Formula; Space group; Case; Theory; Remark; Result; measured
omeiite (OsAs2); Pnnm; +1% biaxial strain in the (010) plane; GGA-PBE; -; "m_h* (harmonic average over directions) 1.109 m_e; energy difference ΔE with respect to the unstrained lattice 3.806 meV atom⁻¹; mean biaxial stress (tension positive) 3.584 GPa"; -
ScAlO3; No. 8; -; GGA-PBE; doubtful; m_h* (harmonic average over directions) 1.842 m_e; -
ilmenite NaBiO3; -; -; GGA-PBEsol; doubtful; m_h* (harmonic average over directions) 4.437 m_e; -
Cu2O; Pn-3m; +2.4% biaxial strain in the (001) plane, other dimensions held; PBEsol+D3(BJ); -; "m_h* (harmonic average over directions) 0.426 m_e; energy difference ΔE with respect to the unstrained lattice 11.79 meV atom⁻¹; mean biaxial stress (tension positive) 6.043 GPa"; unstrained Cu2O (cuprite, Pn-3m): hole mass = 0.58 m_e
Y2Al3BN6; No. 156; same cell size and shape as In2Al3BN6; GGA-PBE; -; m_h* (harmonic average over directions) 0.923 m_e; -
B2Nb2SO7; No. 8; under biaxial strain of -3% in the (010) plane, other dimensions fixed; GGA-PBE; -; "m_h* (harmonic average over directions) 1.279 m_e; energy difference ΔE with respect to the unstrained lattice 28.28 meV atom⁻¹; mean biaxial stress (tension positive) -15.42 GPa"; -
In3Al5Sb8; P3m1; -; r²SCAN; -; m_h* (harmonic average over directions) 0.184 m_e; -
CdSn5O6; Cmm2; -; r²SCAN; doubtful: the gap is so narrow that the bands may be inverted; m_h* (harmonic average over directions) 0.792 m_e; -
CaSc2HfO6; No. 123; -; GGA-PBEsol; doubtful; m_h* (harmonic average over directions) 0.971 m_e; -
KLaZr2O6; No. 25; -; r²SCAN; doubtful; m_h* (harmonic average over directions) 2.086 m_e; -
Sn4Ge2SeTe5; No. 156; +1.5% equibiaxial strain in (0001); GGA-PBE; -; "m_h* (harmonic average over directions) 0.123 m_e; energy difference ΔE with respect to the unstrained lattice 2.755 meV atom⁻¹; mean biaxial stress (tension positive) 0.998 GPa"; -
ScAl2InO6; No. 146; -; GGA-PBE; doubtful; m_h* (harmonic average over directions) 4.376 m_e; -
SrFI; No. 194; -; GGA-PBEsol; -; "m_h* (harmonic average over directions) 0.668 m_e; shear modulus (VRH average) 22.93 GPa; Young's modulus (Voigt–Reuss–Hill average) 58.09 GPa; C11 85.71 GPa; C12 38.99 GPa"; -
Zn2SeTe; No. 160; -; rev-vdW-DF2; -; m_h* (harmonic average over directions) 0.162 m_e; -
Ca2SnO4; No. 55; -; r²SCAN; doubtful; m_h* (harmonic average over directions) 3.423 m_e; -
Y2InGaO6; P-6m2; +2% uniaxial strain along [1-100], other dimensions held; GGA-PBEsol; -; "m_h* (harmonic average over directions) 1.149 m_e; energy difference ΔE with respect to the unstrained lattice 3.543 meV atom⁻¹; uniaxial tensile stress (negative in compression) 4.588 GPa"; -
ScBN2; No. 156; same cell size and shape as AlBN2; r²SCAN; -; m_h* (harmonic average over directions) 0.653 m_e; -
Hf3Zr2S10; No. 164; -; vdW-DF; -; m_h* (harmonic average over directions) 0.646 m_e; -
YScIn2N4; Cm; -; optB88-vdW; doubtful; m_h* (harmonic average over directions) 0.582 m_e; -
MnRh2O4; Fd-3m; +2.25% shear strain between [001] and [110]; GGA-PBE; doubtful; m_h* (harmonic average over directions) 2.046 m_e; -
Al3InN4; Cm; -1.5% uniaxial strain along [010]; r²SCAN; doubtful; m_h* (harmonic average over directions) 0.821 m_e; -
CdZnSe2; P3m1; -; GGA-PBEsol; -; m_h* (harmonic average over directions) 0.196 m_e; -
Sr2CaHf2O7; No. 107; pressurized to 4.5 GPa; GGA-PBE; -; m_h* (harmonic average over directions) 1.368 m_e; -
Ca5ZnO6; No. 187; -1.5% equibiaxial strain in (0001); GGA-PBE; doubtful; m_h* (harmonic average over directions) 4.221 m_e; -